cubic Rb2SnBr6: theory against experiment

C11. Calculations give 13.68 GPa with DFT (PBE), 16 GPa with MACE-MPA-0 (machine-learned potential), 20.45 GPa with PET-OMat-S+D3(BJ) (machine-learned potential), 24.7 GPa with r²SCAN+rVV10 and 18.81 GPa with DFT (PBEsol). Experiment gives 19 GPa (Brillouin scattering / ultrasonics).

Bulk modulus. Calculations give 12.83 GPa with DFT (PBEsol), 9.38 GPa with DFT (PBE), 14.76 GPa with PET-OMat-S+D3(BJ) (machine-learned potential), 13 GPa with r2SCAN meta-GGA, 8.91 GPa with MACE-MPA-0 (machine-learned potential) and 17 GPa with r²SCAN+rVV10. Experiment gives 13.3 GPa (Brillouin scattering / ultrasonics).

C12. Calculations give 7.23 GPa with DFT (PBE), 13.2 GPa with r²SCAN+rVV10, 9.85 GPa with DFT (PBEsol), 5.36 GPa with MACE-MPA-0 (machine-learned potential) and 11.91 GPa with PET-OMat-S+D3(BJ) (machine-learned potential). Measurements give 10.4 GPa (Brillouin scattering / ultrasonics).

C44. Calculations give 6.01 GPa with DFT (PBE), 4.83 GPa with MACE-MPA-0 (machine-learned potential), 12.1 GPa with r²SCAN+rVV10, 9.1 GPa with PET-OMat-S+D3(BJ) (machine-learned potential) and 8.53 GPa with DFT (PBEsol). In the lab it is 8.4 GPa (Brillouin scattering / ultrasonics).

Lattice constant a. Calculations give 10.92 Å with HSE06 hybrid DFT, 10.64 Å with HSEsol, 10.87 Å with PBE0, 10.33 Å with DFT-LDA, 10.68 Å with PBE+D3, 11 Å with DFT (PBE), 10.63 Å with r²SCAN+D3, 10.64 Å with vdW-DF-cx, 10.75 Å with r2SCAN meta-GGA, 10.93 Å with AM05, 10.63 Å with DFT (PBEsol), 10.8 Å with MS2, 10.59 Å with vdW-DF3-opt2 and 10.59 Å with r²SCAN+rVV10. Measurements give 10.6 Å (J1_1 (K2PtCl6 type), diffraction).